Calculated properties

Formula & Space group & System & observed & Theory & Remark & Result \\
\hline
hexagonal BaAgBi & #194 & Rb_{Ba} center, on 1 of 8 sublattice sites & - & r²SCAN & - & a 4.953 Å; c-axis lattice parameter 9.553 Å; ⟨dNN⟩ (dopant site, 12-fold coordination) 3.751 Å; volume change per atom 0.876 % \\
(110)-oriented bcc W surface & - & 11.2 Å thin film & - & r²SCAN & - & density of states N(E) averaged over approximately EF ± 0.2 eV 0.611 states/eV per atom \\
rhombohedral alite (Ca3SiO5) & - & Cu_{Ca} center (site 3 of 3), on 1 of 9 sublattice sites & - & r2SCAN+D3(BJ) & - & total magnetic moment per cell 1 Bohr magnetons; largest atomic spin magnetic moment 0.569 Bohr magnetons \\
monoclinic TaReSi4 & #12 & - & - & GGA-PBE & - & density of states N(E) averaged over approximately EF ± 0.2 eV 0.203 states/eV per atom \\
PbGe3SSe3 & Pm & - & - & rev-vdW-DF2 & - & a 4.413 Å; b 3.929 Å; c-axis lattice parameter 11.13 Å; ρ 5.971 g cm⁻³; average distance from each atom to its closest neighbor 2.561 Å; conventional unit-cell parameter β 90.36 ° \\
(001)-oriented monoclinic ordered Hf0.5Zr0.5O2 surface & #4 & 5.3 Å thin film & - & GGA-PBEsol & - & ionization potential 3.79 eV \\
LiH & Fm-3m & - & a = 4.08 Å (NaCl type, 298 K), density 0.778 g/cm³ (NaCl type) & GGA-PBEsol & - & a 4.003 Å; ρ 0.823 g cm⁻³; average distance from each atom to its closest neighbor 2.002 Å; average distance from Li to its 6 nearest neighbors 2.002 Å \\
Pd & Fm-3m & - & volume 14.71 Å³/atom (diffraction) & PET-OMat-S (machine-learned potential) & - & average volume per atom 15.3 Å3/atom \\
Ti & Fm-3m & (001) surface, 10.3 Å film & Ti (P63/mmc): work function 4.33 eV & GGA-PBEsol & - & work function 4.11 eV \\
orthorhombic ordered Sn0.5Ge0.5Se & #26 & ultrathin sheet, 3-layer-thick film & - & HSE06@PBE & - & computed energy gap 1.04 eV \\
L12 AgPt3 & #221 & - & a = 3.88 Å (γ, L1_2 (AuCu3 type), composition approximate) & GGA-PBE & - & a 3.996 Å \\
VW2 & - & (001) surface slab, ~13 Å slab cut parallel to {110} of the cubic parent structure, with Mo occupying the outermost W sites & - & WC & - & computed energy gap 0.00 eV \\
trigonal TiS2 & #164 & ultrathin sheet, 3-layer-thick film & - & LDA & doubtful & density of states N(E) averaged over approximately EF ± 0.2 eV 0.184 states/eV per atom \\
tetragonal Cs2PtClF5 & #107 & - & - & PET-MAD-S 1.6 (machine-learned potential) & - & G_VRH 7.91 GPa; Hill-averaged Young's modulus 20.26 GPa; highest Γ-point phonon frequency of the simulation cell 564.6 cm^-1; Hill-averaged Poisson ratio 0.280; longitudinal sound speed in the polycrystalline material 2.283 km s⁻¹; speed of sound (shear waves, polycrystal) 1.262 km s⁻¹ \\
trigonal AlB5N6 & #157 & neutral V_{N} center (site 1 of 3), 36-site supercell & - & GGA-PBE & - & computed largest gap near EF 2.203 eV; computed energy gap between occupied and unoccupied states 0.309 eV \\
lonsdaleite (C) & #194 & - & volume 5.66 Å³/atom (diffraction) & PBE+D3(BJ) & - & average volume per atom 5.6 Å3/atom \\
(110)-oriented chalcopyrite AgInSe2 surface & - & 13.1 Å thin film & bulk AgInSe2 (I-42d): band gap 1.18 eV & GGA-PBE & - & computed direct gap Eg,dir 0.753 eV \\
trigonal Hf4TaS6Te4 & #164 & I_{Te} center (site 2 of 2), on 1 of 16 sublattice sites & - & r2SCAN+D3(BJ) & - & density of states N(E) averaged over approximately EF ± 0.4 eV 0.340 states/eV per atom \\
PbZrSeS2 & Pm & - & - & SevenNet-l3i5 (machine-learned potential) & doubtful: it includes the strain energy of another functional's geometry & E_mix (ref. PbZrS3 and PbZrSe3, both R3m) -3.145 meV/atom \\
(010)-oriented monoclinic ordered Sb2Se1.5Te1.5 surface & #12 & 6.2 Å thin film & - & GGA-PBEsol & - & ionization potential 4.77 eV \\
NbNi3 & Pmmn & (100) surface, 4.2 Å film & - & r2SCAN+rVV10 & - & work function 4.87 eV \\
monoclinic In4Te2SeS & #6 & - & - & vdW-DF & doubtful: the gap is so narrow that the bands may be inverted & electron effective mass 0.08 mₑ \\
TiAl2 & Cmmm & (010) surface, 6.0 Å film & - & LDA & - & density of states N(E) averaged over approximately EF ± 0.2 eV 0.420 states/eV per atom \\
(001)-oriented B1 ZrC surface & - & 7.0 Å thin film & - & GGA-PBE & - & density of states N(E) averaged over approximately EF ± 0.2 eV 0.189 states/eV per atom \\
tetragonal KNa2SbS4 & #121 & - & - & AM05 & - & hole effective mass mh* harmonically averaged over directions 1.133 mₑ \\
TiCo6Ge6 & P6/mmm & (10-11) surface, 3.8 Å film & - & LDA & doubtful: it includes the strain energy of another functional's geometry & surface energy 1.83 J m⁻² \\
Sn2GeSiO8 & C2 & - & - & GGA-PBEsol & - & average volume per atom 15.8 Å3/atom \\
CaRuO3 & Pnma & - & volume 11.29 Å³/atom (diffraction) & SevenNet-0 (machine-learned potential) & - & average volume per atom 11.8 Å3/atom \\
tetragonal ordered Hf0.75Zr0.25O2 & #121 & neutral V_{Hf} center (site 2 of 2), 24-site supercell & - & GGA-PBEsol & doubtful: the moment doesn't fit the electron count, so bands are partly filled on this k-mesh & computed largest gap near EF 4.026 eV; computed energy gap between occupied and unoccupied states 0.000 eV \\
orthorhombic MgV2O6 & #38 & - & - & GGA-PBEsol & - & a 5.126 Å; b 5.425 Å; c-axis lattice parameter 9.632 Å \\
monoclinic ScIn2GaAl2N6 & #8 & - & - & PET-OMat-S (machine-learned potential) & - & E_f -0.78 eV/atom \\
Ni2B & I4/mcm & P substituting for B, 1 in 8 & - & GGA-PBEsol & - & density of states N(E) averaged over approximately EF ± 0.4 eV 0.632 states/eV per atom \\